With r²SCAN, we obtain for InAlBAs3 (space group P3m1) a cell parameter a of 3.905 Å, a lattice constant c of 9.816 Å, a mass density of 4.834 g/cm3 and a ⟨d_NN⟩ of 2.311 Å.
Calculations on ordered W0.8Mo0.2 (space group Fmmm) (under uniaxial strain of +0.8% in the [010] direction) with r²SCAN yield a cell parameter a of 3.157 Å, a unit cell dimension b of 4.516 Å, a lattice constant c of 22.32 Å, a mass density of 17.35 g/cm3, a ⟨d_NN⟩ of 2.732 Å and a minimum first-shell coordination distance d_min of Mo of 2.730 Å.
With r²SCAN, we obtain for Pd2AgGa (space group P4/mmm) a cell parameter a of 2.937 Å, a lattice constant c of 7.050 Å, a mass density of 10.66 g/cm3, a ⟨d_NN⟩ of 2.657 Å and a mean Pd–neighbor distance (13 nearest neighbors) of 2.820 Å.
Measurements on CsO4Cl (F-43m) find a = 7.97 Å (cubic KClO4 type, form stable above about 220 C). Measurements on CsO4Cl (phase not stated) find a density of 3.327 g/cm³ (277 K, orthorhombic). Calculations on cubic CsO4Cl (space group F-43m) with HSE06 yield a cell parameter a of 7.994 Å, a mass density of 3.021 g/cm3 and a ⟨d_NN⟩ of 1.758 Å.
Calculations on TaNi2Si2 (tantalum nickel silicide) (space group I4/mmm) with r²SCAN yield a cell parameter a of 3.574 Å, a lattice constant c of 9.905 Å, a mass density of 9.308 g/cm3 and a ⟨d_NN⟩ of 2.338 Å.
Calculations on HfZrS4 (space group P-3m1) with r²SCAN+D3(BJ) yield a cell parameter a of 3.645 Å, a lattice constant c of 11.70 Å, a mass density of 4.909 g/cm3, a ⟨d_NN⟩ of 2.548 Å, a minimum first-shell coordination distance d_min of S of 2.540 Å and a maximum first-shell S–neighbour separation r_max of 2.557 Å.
Calculations on Cs2PbBrI3 (space group Immm) ((001) plane strained biaxially by +0.8%) with r²SCAN yield a cell parameter a of 5.981 Å, a unit cell dimension b of 6.309 Å, a lattice constant c of 19.41 Å, a mass density of 4.234 g/cm3, a ⟨d_NN⟩ of 3.318 Å and a minimum first-shell coordination distance d_min of Br of 2.991 Å.
With r²SCAN, we obtain for Zr2P2O (space group C2/m) a cell parameter a of 11.56 Å, a unit cell dimension b of 5.235 Å, a lattice constant c of 7.109 Å, a mass density of 4.571 g/cm3, a ⟨d_NN⟩ of 2.280 Å and a β (conventional cell) of 118.4 degrees.
Calculations on BiSbV2O8 (space group P2) ((100) plane strained biaxially by +1.5%) with r²SCAN yield a cell parameter a of 5.278 Å, a unit cell dimension b of 5.718 Å, a lattice constant c of 6.661 Å, a mass density of 4.676 g/cm3, a ⟨d_NN⟩ of 1.765 Å and a minimum first-shell coordination distance d_min of V of 1.673 Å.
With r²SCAN, we obtain for SrRu2S4O2 (space group C2) ((001) plane strained biaxially by -2%) a cell parameter a of 5.724 Å, a unit cell dimension b of 9.988 Å, a lattice constant c of 5.891 Å, a mass density of 4.456 g/cm3, a ⟨d_NN⟩ of 2.150 Å and a minimum first-shell coordination distance d_min of Sr of 2.486 Å.
Calculations on intermetallic Nb2Ni (space group Fmmm) with r²SCAN yield a cell parameter a of 3.555 Å, a unit cell dimension b of 4.194 Å, a lattice constant c of 12.38 Å, a mass density of 8.796 g/cm3 and a ⟨d_NN⟩ of 2.610 Å.
Measurements on unstrained GeTe (R3m) find a = 4.173, c = 10.691 Å (300 K, diffraction) and a density of 6.2 g/cm³ (approximate). Calculations on rhombohedral GeTe (under uniaxial strain of -0.5% in the [1-100] direction) with HSE06 yield a cell parameter a of 4.165 Å, a lattice constant c of 10.96 Å, a mass density of 6.038 g/cm3, a ⟨d_NN⟩ of 2.806 Å, a minimum first-shell coordination distance d_min of Te of 2.806 Å and a maximum first-shell Te–neighbour separation r_max of 3.267 Å.
With r²SCAN, we obtain for Ga2Al4P5As (space group P3m1) a cell parameter a of 3.892 Å, a lattice constant c of 19.06 Å, a mass density of 3.168 g/cm3 and a ⟨d_NN⟩ of 2.375 Å.
With r²SCAN, we obtain for B4P3Sb (space group P3m1) (under uniaxial strain of -0.5% in the [1-100] direction) a cell parameter a of 3.309 Å, a lattice constant c of 11.06 Å, a mass density of 4.072 g/cm3, a ⟨d_NN⟩ of 1.995 Å, a minimum first-shell coordination distance d_min of Sb of 2.127 Å and a maximum first-shell Sb–neighbour separation r_max of 2.289 Å.
With r²SCAN, we obtain for Sr2Au4ZnAgAl4 (space group C2/m) a cell parameter a of 16.82 Å, a unit cell dimension b of 4.403 Å, a lattice constant c of 7.621 Å, a mass density of 8.207 g/cm3, a ⟨d_NN⟩ of 2.727 Å and a β (conventional cell) of 116.9 degrees.
Calculations on InGa2AlSb2As2 (space group Cm) with HSE06 yield a cell parameter a of 14.04 Å, a unit cell dimension b of 4.262 Å, a lattice constant c of 7.391 Å, a mass density of 5.138 g/cm3, a ⟨d_NN⟩ of 2.536 Å and a β (conventional cell) of 99.76 degrees.
Calculations on AgGaO2 (silver gallium oxide) (space group C2/m) with r²SCAN yield a cell parameter a of 5.181 Å, a unit cell dimension b of 2.990 Å, a lattice constant c of 6.446 Å, a mass density of 7.233 g/cm3, a ⟨d_NN⟩ of 2.024 Å and a mean Ag–neighbor distance (2 nearest neighbors) of 2.100 Å.
When unstrained MgTa2O6 (tri-rutile, P42/mnm) is measured, a = 4.719, c = 9.2 Å (powder, diffraction). With HSE06, we obtain for MgTa2O6 (magnesium tantalum oxide) (space group P42/mnm) (under uniaxial strain of -0.8% in the [110] direction) a cell parameter a of 4.703 Å, a lattice constant c of 9.209 Å, a mass density of 7.862 g/cm3, a ⟨d_NN⟩ of 1.986 Å, a minimum first-shell coordination distance d_min of Mg of 2.058 Å and a maximum first-shell Mg–neighbour separation r_max of 2.114 Å.
With PBEsol, we obtain for SnGe3S2Se2 (space group R3m) (-1% biaxial strain in the (0001) plane) a cell parameter a of 3.865 Å, a lattice constant c of 39.89 Å, a mass density of 5.393 g/cm3, a ⟨d_NN⟩ of 2.648 Å, a minimum first-shell coordination distance d_min of Se of 2.653 Å and a maximum first-shell Se–neighbour separation r_max of 2.922 Å.
With r²SCAN, we obtain for Y2LuAlO6 (yttrium lutetium aluminum oxide) (space group R-3) a cell parameter a of 5.603 Å, a lattice constant c of 13.33 Å, a mass density of 6.538 g/cm3, a ⟨d_NN⟩ of 2.011 Å and a mean Y–neighbor distance (6 nearest neighbors) of 2.342 Å.
With HSE06, we obtain for NaFeO6Cl (space group P312) a cell parameter a of 4.657 Å, a lattice constant c of 5.197 Å, a mass density of 3.576 g/cm3 and a ⟨d_NN⟩ of 1.755 Å.
When TiCu (P4/nmm) is measured, a = 3.12, c = 5.9 Å (γ, B11). When TiCu (amorphous) is measured, the density is 6.25 g/cm³. With r²SCAN, we obtain for B11 TiCu a cell parameter a of 3.102 Å, a lattice constant c of 5.862 Å, a mass density of 6.560 g/cm3, a ⟨d_NN⟩ of 2.581 Å, a minimum first-shell coordination distance d_min of Cu of 2.539 Å and a maximum first-shell Cu–neighbour separation r_max of 2.715 Å.
Calculations on LaPdSn (space group P-62m) (+4.5% uniaxial strain along [11-20]) with r²SCAN yield a cell parameter a of 7.735 Å, a lattice constant c of 4.147 Å, a mass density of 8.226 g/cm3, a ⟨d_NN⟩ of 2.953 Å, a minimum first-shell coordination distance d_min of La of 3.115 Å and a maximum first-shell La–neighbour separation r_max of 3.540 Å.
Calculations on Rb4I3BrF4 (space group Amm2) with r²SCAN yield a cell parameter a of 5.846 Å, a unit cell dimension b of 5.849 Å, a lattice constant c of 20.77 Å, a mass density of 4.108 g/cm3, a ⟨d_NN⟩ of 2.635 Å and a minimum first-shell coordination distance d_min of F of 2.474 Å.